When Rb2LiLuF6 (rubidium lithium lutetium fluoride) (space group Fm-3m, no. 225) is calculated with HSE, the calculated electronic band gap is 9.06 eV. We ran WC on Sc2SSeH2 (space group P-3m1) and found that its hole eff. mass (directional harmonic avg.) is 0.155 m_e. When TaTiSi (tantalum titanium silicide) (space group I4/mmm, no. 139) is calculated with GGA-PBEsol, the electron-phonon resistivity at 300 K is 20.4 micro-ohm cm. When PtIr3Ge2Si2 (space group Amm2, no. 38) is calculated with GGA-PBEsol, the bulk modulus B is 220 GPa. When ordered Cd0.5Zn0.5Se (space group R3m, no. 160) (biaxially strained by +2% in the (0001) plane) is calculated with vdW-DF2, the calculated smallest valence-to-conduction band gap at the same k-point is 0.315 eV. In the lab, unstrained Cd0.5Zn0.5Se (alloy, F-43m) shows a band gap of 2.1 eV (experimental value quoted from Adachi's 2009 compilation). We ran GGA-PBEsol on ordered In0.5Al0.5P0.25Sb0.75 (space group R3m, no. 160) and found that its wavenumber of the lowest-lying optical phonon at the Brillouin zone centre (negative if imaginary) is 27.81 cm-1. We ran r²SCAN on TaCu2In intermetallic (space group Fm-3m, no. 225) (biaxially strained by +2% in the (110) plane) and found that its theoretical density is 11.28 g/cc, its avg. NN distance rNN is 2.688 Å, its minimum distance from Cu to its nearest neighbors is 2.687 Å, its maximum first-shell Cu–neighbour separation r_max is 2.763 Å and its strain perpendicular to the (110) plane is -1.934 %. We ran GGA-PBEsol on In2Ga2BAs5 (space group I-4m2, no. 119) (ε_[110] = +4.5%, uniaxial) and found that its strain energy per atom is 9.764 meV per atom and its σ (uniaxial, tension positive) is 3.231 GPa. When Hf2CrIn intermetallic (space group P4/mmm, no. 123) (ε_[100] = +2.4%, uniaxial) is calculated with r2SCAN+rVV10, the volume per atom is 18.9 Å³ per atom. We ran LDA on Ag3AsO4 (silver arsenate) (space group P-43n, no. 218) (biaxially strained by +2% in the (001) plane) and found that its mean density of states in a window of roughly ±0.4 eV centred on EF is 0.317 states/eV per atom. We ran r²SCAN on NaLi2Zr3Rh3Sn3 (space group Imm2, no. 44) (at 6 gigapascals) and found that its volume per atom is 16.5 Å³ per atom. When Nb3Mo3CuAl intermetallic (space group R3, no. 146) is calculated with r2SCAN+SOC, the calculated electronic band gap is 0.00 eV. We ran HSE on Ti4NiPd (space group Cmmm) (on the lattice of Ti4PdAu) (remark: without LO-TO splitting) and found that its highest phonon wavenumber at q = 0 (without LO–TO splitting) is 304 cm-1. We ran GGA-PBEsol on Ir3Al5 intermetallic (space group P2/m, no. 10) and found that its mean density of states in a window of roughly ±0.2 eV centred on EF is 0.338 states/eV per atom, its modulus of rigidity (Hill average) is 52.40 GPa, its Young's modulus (Voigt–Reuss–Hill average) is 138.7 GPa, its VRH Poisson's ratio is 0.323, its aggregate compressional wave velocity VP is 4.609 km/s and its S-wave velocity of the polycrystalline material is 2.355 km/s. We ran B3PW91 on Ra2AuInO4 (radium gold indium oxide) (space group P4/mmm, no. 123) (+1.5% (110) biaxial strain, out-of-plane dimension fixed) and found that its calculated electronic band gap is 2.77 eV. We ran MACE-MPA-0 (machine-learned potential) on NbNiAg intermetallic (space group P63/mmc, no. 194) and found that its volume per atom is 15.2 Å³ per atom. We ran HISS on Fe6Al3VSi2 (iron aluminum vanadium silicide) (space group Cmmm, no. 65) (ε_[001] = +0.8%, uniaxial) and found that its calculated electronic band gap is 0.00 eV. We ran TM on NbAu4 intermetallic (space group I4/m, no. 87) (ε_[001] = -0.8%, uniaxial) and found that its volume per atom is 17.0 Å³ per atom. We ran r²SCAN on Tl2HgSiSe4 (space group I-42m) and found that its calculated smallest valence-to-conduction band gap at the same k-point is 0.412 eV. When BaZnGaSn2 (space group I-4m2) is calculated with r²SCAN, the mean density of states in a window of roughly ±0.2 eV centred on EF is 0.199 states/eV per atom, the directionally averaged bare plasma frequency is 4.126 eV, the Drude ħω_p (ab-plane component) is 4.894 eV, the c-axis Drude plasma frequency is 1.778 eV, the ρ0λ averaged over transport directions is 29.34 10⁻¹⁶ Ω m² and the (ρλ)_ab is 21.40 10⁻¹⁶ Ω m². When ordered Mo0.25W0.75O2 (space group Pm-3m, no. 221) is calculated with SevenNet-l3i5 (machine-learned potential), the volume per atom is 11.0 Å³ per atom. When TaRuNiCu intermetallic (space group Pmmm, no. 47) (biaxially strained by -0.8% in the (001) plane) is calculated with GGA-PBEsol, the volume per atom is 12.9 Å³ per atom. When Al7P5As2 (space group R3m, no. 160) is calculated with GW (G₀W₀@r2SCAN), the calculated electronic band gap is 1.96 eV. When ordered Mg0.25Cd0.75Se0.25Te0.75 (space group R3m, no. 160) (strained +1.2% in shear between [11-20] and [0001]) is calculated with GGA-PBEsol, the wavenumber of the lowest-lying optical phonon at the Brillouin zone centre (negative if imaginary) is 23.43 cm-1.